Simulation summary

At the DFT-PBE level, Co4Mn3Ge6 in Cmm2 shows a ΔEf of -0.14 eV/atom.
At the SCAN level, TiNb2Mo5 in Cm (under biaxial strain of -2.4% in the (001) plane) shows a DOS near EF (about ±0.2 eV) of 0.620 states/eV per atom.
At the PET-OMat-S (machine-learned potential) level, BaCa2Bi2 in P-3m1 shows a Voigt–Reuss–Hill shear modulus of 14.55 GPa, a modulus of elasticity (Hill average) of 36.70 GPa, an elastic modulus C11 of 45.93 GPa, an elastic modulus C12 of 20.10 GPa, an elastic modulus C13 of 17.25 GPa and an elastic modulus C33 of 33.44 GPa.
According to PET-OMAD-S (machine-learned potential), In2Ga3AlN6 in P3m1 has a cell volume per atom of 12.6 Å^3/atom.
According to hybrid DFT (HSE06), TiSnSi2O8 in P3 (P3-type order, 88% pairs of dissimilar atoms) has a calculated electronic band gap of 4.75 eV.
According to DFT (LDA), TaVS5 in Pm has a DOS near EF (about ±0.2 eV) of 0.489 states/eV per atom.
According to BLYP, Sr2ZrNbO6 in P4/mmm has a ΔEf of -3.29 eV/atom.
At the DFT-PBE level, Zr2Ge2PF in P4mm shows a ΔEf of -1.13 eV/atom.
At the PBE+U level, LiCr2IO6 in P-31m shows a net magnetization of 0.00 μB/atom.
At the DFT-PBE level, ZnPbSn2O6 in Cm (remark: doubtful) shows a mh* (harmonic average over directions) of 1.886 m₀.
At the MACE-MPA-0 (machine-learned potential) level, Mn2PCl in P-6m2 shows a minimum optical phonon frequency ω_min at the Γ point (imaginary modes negative) of 76.99 cm^-1.
According to hybrid DFT (HSE06), PbMnI4 in R-3m (in the unit cell of PbCdI4) has a calculated electronic band gap of 3.31 eV.
At the DFT-PBE level, TiSiC2 in Cm shows a d_min(Ti–first shell) of 1.982 Å and a longest Ti bond length in the first coordination shell of 2.081 Å.
According to PET-OMat-S (machine-learned potential), Ta5VC6 in P-3m1 (uniaxial strain ε = -1.5% along [11-20]) has a strain energy of 3.235 meV/atom and an axial stress under uniaxial loading (tensile positive) of -6.428 GPa.
At the AM05 level, GeHf3O8 in R3m shows a ΔEf of -2.84 eV/atom.
According to PBE+D2, AlN in Fm-3m (under biaxial strain of +0.8% in the (111) plane) (remark: without LO-TO splitting) has an ω_max(Γ) of 443 cm^-1. In the lab, AlN (F-43m) shows a highest zone-centre phonon of 646 cm⁻¹ (film, infrared spectroscopic ellipsometry).
According to PET-OMAD-S (machine-learned potential), CdCu5 in P6/mmm has a minimum optical phonon frequency ω_min at the Γ point (imaginary modes negative) of -58.61 cm^-1.
According to DFT-PBE, α-Ga2O3 in R-3c (under biaxial strain of -0.5% in the (0001) plane) has a mh* (harmonic average over directions) of 1.404 m₀, a strain energy of 0.782 meV/atom and an average in-plane stress (σxx + σyy)/2 (tensile > 0) of -2.181 GPa.
According to DFT-PBE, Ga3AlO6 in Cm (+1% biaxial strain in the (001) plane) has a strain energy of 1.924 meV/atom and an average in-plane stress (σxx + σyy)/2 (tensile > 0) of 3.244 GPa.
At the DFT-PBEsol level, LuGa2AlS6 in R3 (+1.5% biaxial strain in the (0001) plane) shows a cell volume per atom of 19.5 Å^3/atom.
According to DFT-PBEsol, RePtSb in F-43m (in the unit cell of MnPtSb) has a net magnetization of 0.45 μB/atom.
At the hybrid DFT (HSE06) level, MnI2 in P-3m1 (at 2 GPa) (remark: not the ground state) shows a net magnetization of 1.67 μB/atom.
At the revPBE level, HfS2 in P4_2/nmc shows a calculated electronic band gap of 0.67 eV. As measured, HfS2 (1T octahedral layered, P-3m1) has a band gap of 1.96 eV.
According to DFT-PBE, cubic perovskite CsCdF3 in Pm-3m (+3.6% uniaxial strain along [001], other dimensions held) has a strain energy of 6.104 meV/atom and an axial stress under uniaxial loading (tensile positive) of 2.611 GPa.
According to DFT-PBE, Ag4CuNiSn2 in Pm (under biaxial strain of -1.2% in the (010) plane) has a calculated electronic band gap of 0.00 eV.
At the DFT-PBEsol level, beta′-AgZn shows a cell volume per atom of 15.1 Å^3/atom. When it is measured, the volume is 15.72 Å³/atom (diffraction).
At the PBE+D3(BJ) level, In2NAs in Pmn21 shows a cell volume per atom of 21.7 Å^3/atom.
At the DFT (LDA) level, BiF5 in I4/m (remark: doubtful: it relaxed to a cell whose proportions differ from the given one's by over 8%) shows a Voigt–Reuss–Hill shear modulus of 21.03 GPa, a modulus of elasticity (Hill average) of 53.44 GPa, an elastic modulus C11 of 45.37 GPa, an elastic modulus C12 of 23.02 GPa, an elastic modulus C13 of 7.59 GPa and an elastic modulus C33 of 247.1 GPa.
At the r²SCAN+rVV10 level, Ge3Bi2Te6 in R3m (under biaxial strain of -0.5% in the (0001) plane) shows an out-of-plane strain ε⊥ for the (0001) orientation of 0.550 %.
At the SevenNet-l3i5 (machine-learned potential) level, PbNbO3 in Pm-3m shows a minimum optical phonon frequency ω_min at the Γ point (imaginary modes negative) of 45.10 cm^-1.
According to PET-OMAD-S (machine-learned potential), ZrSi5N8 in Pm (remark: without LO-TO splitting) has an ω_max(Γ) of 1081 cm^-1.
At the PBE+D3 level, chalcopyrite CuInTe2 shows a calculated electronic band gap of 0.00 eV. As measured, it has a band gap of 0.95 eV (chalcopyrite, 298 K).